Ba3SnO5 [P-43m], constrained to the Ba3GeO5 lattice; HSE06; mean nearest-neighbour distance 2.248 Å; average nearest-neighbor distance at the 4-coordinate Sn site 1.926 Å
C14H12CoN2O10 [P-1]; SCAN (remark: doubtful: the run may have ended in a false, metastable or unconverged electronic or spin state); highest spin moment of any atom 0.964 μ_B
NaBaCdSb [F-43m]; PET-OMat-S+D3(BJ) (machine-learned potential) (remark: without LO-TO splitting); ω_max(Γ) 125 cm^-1
Cr5NiS8 [P2/m]; PBEsol; average volume per atom 15 Å³ per atom
LiSr2AgP2 [Pmmn]; GW (G₀W₀@r2SCAN); calculated band gap Eg 1.6 eV
FeNbF6 [Fm-3m], P = 6 GPa; rVV10; calculated band gap Eg 0.0 eV
In2Ge2O7 [Fd-3m], +1.2% uniaxial strain along [110]; PBEsol; strain-induced change in total energy 0.844 meV per atom; longitudinal stress in uniaxial tension (+) or compression (−) 2.401 GPa
Hg3MgS4 [Amm2]; HSE06; calculated Eg (direct) 1.123 eV
Hf3S3Se2Te [Cm]; r2SCAN+D3(BJ) (remark: doubtful: the gap is so narrow that the bands may be inverted); direction-averaged hole mass mh (harmonic mean) 0.448 m_0
SrCuO2 [Cmcm], -2% axial strain in the [010] direction; MACE-MPA-0 (machine-learned potential); strain-induced change in total energy 2.129 meV per atom; longitudinal stress in uniaxial tension (+) or compression (−) -2.436 GPa
Ta2Mn3Al [P4/mmm], ε_biax = -3.6% in the (110) plane; LDA+SOC; total magnetic moment per atom 0.2 μB per atom
MgCdRh8Zn4Ge2 [I4/mmm]; r2SCAN+D3(BJ)-ATM+SOC; formation enthalpy -0.5 eV atom⁻¹
TiPt5P [P4/mmm]; PET-OMat-S (machine-learned potential); shear modulus (VRH average) 70.75 GPa; VRH-averaged elastic modulus E 191.1 GPa; elastic modulus C11 294.9 GPa; elastic modulus C12 178.0 GPa; elastic modulus C13 163.4 GPa; elastic modulus C33 318.1 GPa
Pb2SnNb3O9 [Cmmm]; PBEsol; reflectance (589 nm) 24.73 %; index of refraction at 589 nm 0.560; k (589 nm) 0.737; index of refraction at 193 nm 1.680; k (193 nm) 2.062
La2CuSn6 [Amm2], (001)-plane biaxial strain: +3%, cell clamped out of plane; PBEsol; density of electronic states g(E) within roughly 0.2 eV on either side of the Fermi level 0.310 states/eV per atom; strain-induced change in total energy 20.11 meV per atom; average in-plane stress (tensile positive) 3.893 GPa
Ce2PdIn8 [P4/mmm], -3% axial strain in the [100] direction; PBEsol; length of lattice vector c 12.15 Å; ρ 8.439 g cm⁻³; mean nearest-neighbour distance 2.994 Å; shortest In–X distance (X in the first shell) 2.724 Å; distance from indium to the furthest atom in its first coordination sphere 3.297 Å; strain averaged over the two transverse directions 0.851 %; vs experiment: unstrained Ce2PdIn8 (tetragonal Ho2CoGa8-type, P4/mmm): a = 4.695, c = 12.2 Å (X-ray powder diffraction)
Cu2GaVS4 [I-4]; PBEsol; highest spin moment of any atom 1.761 μ_B
Mn7Co [R-3m]; HISS; average volume per atom 17 Å³ per atom
C2HCl5 [Pnma]; r2SCAN+D3(BJ); calculated Eg (direct) 4.852 eV
La2Zn5Sn3 [P-4m2], on the lattice of La2Zn5Ga3; PBEsol; density of electronic states g(E) within roughly 0.2 eV on either side of the Fermi level 0.332 states/eV per atom
IrAlO4 [I4_1md], P = 10 GPa; vdW-DF-cx; average volume per atom 9 Å³ per atom
Y3CoAl3Si2 [P-62m], [0001]–[1-100] shear strain: +4.5%; r2SCAN+rVV10; density of electronic states g(E) within roughly 0.2 eV on either side of the Fermi level 0.266 states/eV per atom; strain-induced change in total energy 12.78 meV per atom; shear stress σs 4.874 GPa
Sr3MnBi2O9 [P-3m1]; PBEsol; formation enthalpy -1.9 eV atom⁻¹
Cd2MnPN4 [Amm2], on the lattice of Zn2MnPN4; PBEsol; B0 308 GPa
Bi2TeO6 [Aea2], ε_biax = -0.75% in the (001) plane; PBEsol; average volume per atom 13 Å³ per atom
Y2NiIn [P2_1/m]; OFR2; density of electronic states g(E) within roughly 0.2 eV on either side of the Fermi level 0.567 states/eV per atom
Ir4B [R-3m]; PBEsol; density of electronic states g(E) within roughly 0.2 eV on either side of the Fermi level 0.900 states/eV per atom
Cd3ZnS3Te [P3m1]; SG4; average volume per atom 25 Å³ per atom
C6H8Bi8S8 [C2/m], P = 3 GPa; HSE06+D3(BJ) (remark: doubtful: the cells may differ in a second way, such as a distortion that only some of them made, so their differences needn't come from the stated change); density of electronic states g(E) within roughly 0.4 eV on either side of the Fermi level 0.201 states/eV per atom
NbNi2Al3 [P4/mmm]; PET-OMat-S (machine-learned potential); lowest optical phonon frequency at Γ (imaginary shown as negative) 123.7 cm^-1
Ag4Hg2Si2SeSTe6 [P1]; PBE0 (remark: doubtful); calculated band gap Eg 1.2 eV
HfSn2NbS8 [C2/m]; PET-OMAD-S (machine-learned potential); formation enthalpy -0.8 eV atom⁻¹